Compound, Space group, System, Method, Remark, Average volume per atom [Å³/atom], experiment
In2GeO, "I-42d, No. 122", -, DFT (r2SCAN), -, 21.8, -
ZrGa3, I4/mmm, -, DFT (PBEsol), -, 16.9, volume 17.21 Å³/atom (diffraction)
Cd4Mg3S2Se5, "R3m, No. 160", +1.2% isotropic strain within the (11-20) plane, DFT (r2SCAN), -, 21.5, -
Rh4Zn3Sn, "I4/mmm, No. 139", -, DFT (r2SCAN), -, 14.1, -
GeBi2Te4, "R-3m, No. 166", -, rev-vdW-DF2, -, 32.5, volume 29.61 Å³/atom (diffraction)
Cu4SnGeTe6, "Cm, No. 8", -, DFT (PBEsol), -, 27.1, -
Ga4Al2As3Sb3, "P3m1, No. 156", -, MACE-MPA-0 (machine-learned potential), -, 26.7, -
ScMnCu2, "P4/mmm, No. 123", -, DFT (LDA), -, 12.8, -
Nb3MoAl2B2, "P3m1, No. 156", -, PET-OMat-S (machine-learned potential), -, 15.0, -
WMo3S6Se2, Imm2, at 0.5 GPa, rev-vdW-DF2, -, 18.4, -
Te2Se, "P6_3mc, No. 186", +3% uniaxial strain parallel to [0001], MACE-MPA-0+D3(BJ) (machine-learned potential), doubtful: it relaxed to a cell whose proportions differ from the given one's by over 8%, 29.0, -
AlIn3Ga4N6Sb2, "Pm, No. 6", -, DFT (PBEsol), -, 16.2, -
BaCdTiSe4, P21/m, -, DFT (PBEsol), -, 27.5, -
titanium monoboride, "I4_1/amd, No. 141", -, DFT (r2SCAN), -, 10.6, TiB (Pnma): volume 10.67 Å³/atom (diffraction)
CoPt2Ni8, "C2/m, No. 12", -0.5% isotropic strain within the (010) plane, DFT (PBEsol), -, 11.3, -
Nb4Ni, Fmmm, -, DFT (r2SCAN), -, 16.4, -
AuCd2GaS4, "I-42m, No. 121", -, PET-MAD-S 1.6+D3(BJ) (machine-learned potential), -, 22.9, -
Heusler Co2FeSi, -, -, hybrid DFT (HSE06), -, 11.1, -
bixbyite nickelic oxide, -, -, HISS, -, 9.2, -
α-cristobalite germanium(IV) oxide, "P4_12_12, No. 92", -, DFT (PBEsol), doubtful, 14.9, GeO2 (P42/mnm): volume 9.22 Å³/atom (diffraction)
Cd2InTaO6, "R3, No. 146", -, PET-OMat-S (machine-learned potential), -, 13.0, -
Si5GeSn4, R3m, +0.5% biaxial strain in the (10-10) plane, DFT (PBEsol), -, 25.9, -
YScSb, I4/mmm, -, DFT (PBEsol), -, 24.8, -
Hf5NbC3, "P31m, No. 157", -, SCAN+rVV10, -, 15.6, -